Calculated properties

With HSEsol, we obtain for Na₂₀Ag₄Ge₈PoSe₂₇ (No. 1) a formation energy of -0.82 eV/atom.
Calculations on Hg₂Ga₂S₅ (No. 5) with DD-r2SCANH with spin-orbit coupling yield a theoretical band gap of 2.54 eV.
Calculations on ZnAl₂GeSb₄ (No. 121) with r2SCAN+rVV10 yield a density of 4.92 g/cm³ and a cohesive energy of 3.17 eV/atom.
Calculations on strontium metaborate (No. 60) with HSE06 yield a formation energy of -2.81 eV/atom.
Calculations on a (0001)-oriented surface of ordered Ga₀.₅Al₀.₅O (No. 166) with r²SCAN yield a work function of 4.24 eV.
Calculations on MnGeO₄ (No. 62) with HSE06 yield a theoretical band gap of 3.34 eV.
Calculations on Bi2Pd5Te6Br2 (P-3m1) with r2SCAN+rVV10 yield a formation energy of -0.35 eV/atom.
Calculations on Ba₃As₂Se₆ (No. 161) with r2SCAN+rVV10 yield a volume of 31.0 Å³/atom.
Calculations on Sr2Cd2Bi3 (C2/m) with r2SCAN+rVV10 yield an energy of the cheapest swap of two unlike atoms of 1.66 eV.
Calculations on CaB2C2 (P4/mbm) with HSE06 yield a formation energy of -0.33 eV/atom.
Calculations on Cu₂Ti₅O₁₁ (No. 2) with r2SCAN+U yield a formation energy of -2.77 eV/atom.
With r²SCAN, we obtain for MgZr12TlC6Te4 (P-6) a formation energy of -0.90 eV/atom.
Calculations on Rb₄Ba₄TiNb₂WO₁₅(O₂) (No. 1) with derived from HSE06, and from the study of self-trapping (r2SCAN, with the carrier's self-interaction removed) yield a theoretical band gap less the depth of the self-trapped hole's level of 2.29 eV.
Calculations on Cs2NaInCl6 (Fm-3m) with HSE06 yield a theoretical band gap of 4.58 eV. Experimentally, it has an optical gap of 4.9 eV (powder, UV-vis absorption).
Calculations on Ca₂Ge₃O₈ (No. 12) with HSE06 yield a formation energy of -2.23 eV/atom.
With r²SCAN, we obtain for a (110)-oriented surface of Ba₃₂Ti₇SiN₃₂ (No. 1) (remark: may be polar) a surface energy of 0.68 J/m2.